Simulation summary

compound & space group & system & theory & remark & volume [Å3/atom] & experiment \\
\hline
cubic Pb$_{3}$CdS$_{4}$ & P$\bar{4}$3m, no. 215 & - & r2SCAN+rVV10 & - & 32.6 & - \\
tetragonal La$_{2}$Pt$_{2}$Pd$_{4}$B & I4/mmm, no. 139 & -1% biaxial strain in the (001) plane & DFT-PBEsol & - & 16.8 & - \\
tetragonal MgAg$_{2}$GeS$_{4}$ & I$\bar{4}$2m, no. 121 & - & PET-OMat-S (machine-learned potential) & - & 22.9 & - \\
orthorhombic WPO$_{4}$ & Cmcm, no. 63 & at 15 GPa & DFT (r2SCAN) & doubtful: the cells may be in different spin or electronic states, so their differences needn't come from the stated change & 9.9 & - \\
tetragonal calcium titanium oxide perovskite & - & -0.75% uniaxial strain along [001] & PET-OMat-S (machine-learned potential) & - & 11.5 & unstrained CaTiO3 (I4/mcm): volume = 11.76 Å³/atom (298 K, diffraction) \\
monoclinic Ti$_{2}$V$_{2}$C$_{3}$ & C2/m, no. 12 & - & DFT (r2SCAN) & - & 10.8 & - \\
monoclinic IrSn & P2$_{1}$/c, no. 14 & - & DFT-PBEsol & - & 17.4 & IrSn (P63/mmc): volume = 19.05 Å³/atom (diffraction) \\
monoclinic Pb$_{5}$Ge$_{3}$O$_{8}$ & Cm, no. 8 & - & DFT-PBEsol & - & 17.0 & - \\
tetragonal ordered InP$_{0.5}$Sb$_{0.5}$ & P$\bar{4}$m2, no. 115 & at 4.5 GPa & DFT (LDA) & - & 21.9 & - \\
La2NiO4 & Cmce & at 10 GPa & DFT-PBEsol & - & 12.2 & La2NiO4 (Cmce) at ambient pressure: volume = 13.44 Å³/atom (diffraction) \\
trigonal Y$_{2}$Pt$_{3}$PdSn$_{2}$ & P3m1, no. 156 & - & DFT-PBEsol & - & 19.7 & - \\
SrZnSn & P-6m2 & - & DFT (LDA) & - & 26.5 & - \\
cubic Hf$_{3}$SbN & Pm$\bar{3}$m, no. 221 & - & WC & - & 17.5 & - \\
CF4 & Cmc21 & - & HSE06+D3 & - & 13.8 & CF4 (C2/c): volume = 13.32 Å³/atom (diffraction) \\
tetragonal ordered Ba$_{0.75}$Sr$_{0.25}$Mg & P4/mmm, no. 123 & -1.5% uniaxial strain along [001] & DFT (r2SCAN) & - & 40.3 & - \\
tetragonal ordered Zn$_{0.5}$Hg$_{0.5}$Se & P$\bar{4}$m2, no. 115 & - & DFT-PBEsol & - & 25.6 & - \\
tetragonal ordered Cd$_{0.4}$Hg$_{0.4}$Zn$_{0.2}$Se & I$\bar{4}$m2, no. 119 & -1% uniaxial strain along [001] & hybrid DFT (HSE06) & - & 27.9 & - \\
Cd4ZnO5 & R3m & at 4 GPa & DFT (r2SCAN) & - & 15.0 & - \\
triclinic C$_{4}$H$_{10}$Se & P1, no. 1 & - & DFT (LDA) & - & 8.2 & - \\
orthorhombic Li$_{4}$FeN$_{2}$ (lithium nitridoferrate(II)) & Immm, no. 71 & - & MACE-MPA-0 (machine-learned potential) & - & 12.4 & - \\
tetragonal PbO$_{2}$ (lead(IV) oxide) & I4$_{1}$/amd, no. 141 & +1% biaxial strain in the (100) plane & HSEsol & - & 15.5 & unstrained PbO2 (P42/mnm): volume = 13.87 Å³/atom (diffraction) \\
orthorhombic U$_{3}$O$_{8}$ (uranium(V,VI) oxide) & Cmmm, no. 65 & started as C222 & DFT-PBEsol & - & 14.9 & U3O8 (C222): volume = 15.08 Å³/atom (diffraction) \\
monoclinic Ti$_{2}$PtNi & P2$_{1}$/m, no. 11 & - & DFT-PBEsol & - & 14.1 & - \\
tetragonal CeIrAl$_{4}$Ga$_{2}$ & P4/mmm, no. 123 & - & mBEEF & - & 18.1 & - \\
tetragonal Pb$_{2}$Cd$_{3}$SeTe$_{4}$ & I4mm, no. 107 & - & DFT-PBEsol & - & 28.8 & - \\
Hf3Te2Se & C2/m & - & rev-vdW-DF2 & - & 22.9 & - \\
trigonal Rb$_{2}$SnPbAsBi & P3m1, no. 156 & P3m1 order with 0% unlike pairs & hybrid DFT (HSE06) & - & 38.5 & - \\
monoclinic ZrNbSn$_{2}$Se$_{8}$ & Pm, no. 6 & - & rev-vdW-DF2 & - & 25.7 & - \\
LiH3O2 & C2/m & -0.75% biaxial strain in the (001) plane & PET-OMat-S+D3(BJ) (machine-learned potential) & - & 7.4 & unstrained LiH3O2 (C2/m): volume = 7.59 Å³/atom (diffraction) \\
monoclinic TlInCl$_{6}$ & C2, no. 5 & -3.6% biaxial strain in the (001) plane & r2SCAN+D3(BJ) & - & 25.7 & - \\
tetragonal Ti$_{3}$Co$_{2}$Cu & P4/mmm, no. 123 & - & EAM (force field) & - & 14.4 & - \\
monoclinic Mg$_{2}$Al & C2/c, no. 15 & - & DFT-PBEsol & - & 20.1 & - \\